crystal & space group & system & theory & remark & highest Γ-point phonon frequency [1/cm] & measured \\
\hline
PbBr2 & P63mc & - & rev-vdW-DF2 & without LO-TO splitting & 143 & - \\
WZ GaAs & - & biaxially strained by -2.4% in the (0001) plane & PET-OMat-S+D3(BJ) (machine-learned potential) & without LO-TO splitting & 277 & GaAs (P63mc): highest zone-centre phonon 267 cm⁻¹ (nanostructure, Raman scattering at room temperature) \\
Cu3Pt & Pm-3m & - & SevenNet-0 (machine-learned potential) & without LO-TO splitting & 215 & - \\
InB4Ge & Pmmm & - & MACE-MPA-0 (machine-learned potential) & without LO-TO splitting & 542 & - \\
epsilon-CoSi & - & biaxially strained by +0.8% in the (111) plane & PET-OMat-S+D3(BJ) (machine-learned potential) & without LO-TO splitting & 449 & unstrained CoSi (B20 cubic, P213): highest zone-centre phonon 423.4 cm⁻¹ (single crystal, 40 K, inelastic neutron scattering) \\
KLaHf2O6 & Pmm2 & - & SevenNet-l3i5 (machine-learned potential) & without LO-TO splitting & 740 & - \\
CaPbTe2 & P4/mmm & biaxially strained by +2.4% in the (001) plane & PBE & without LO-TO splitting & 148 & - \\
ZrGeSi2O8 & C2 & - & MACE-MPA-0+D3(BJ) (machine-learned potential) & without LO-TO splitting & 998 & - \\
Ga2PSb & R-3m & at the lattice parameters of In2PSb & LDA & without LO-TO splitting & 132 & - \\
KScHf2O6 & Amm2 & - & MACE-MPA-0+D3(BJ) (machine-learned potential) & without LO-TO splitting & 802 & - \\
TiMoCN & R3m & - & PET-OMat-S (machine-learned potential) & without LO-TO splitting & 661 & - \\
antiperovskite Ca3SnO & Pm-3m & +2.25% shear strain between [001] and [110] & r2SCAN & without LO-TO splitting & 306 & - \\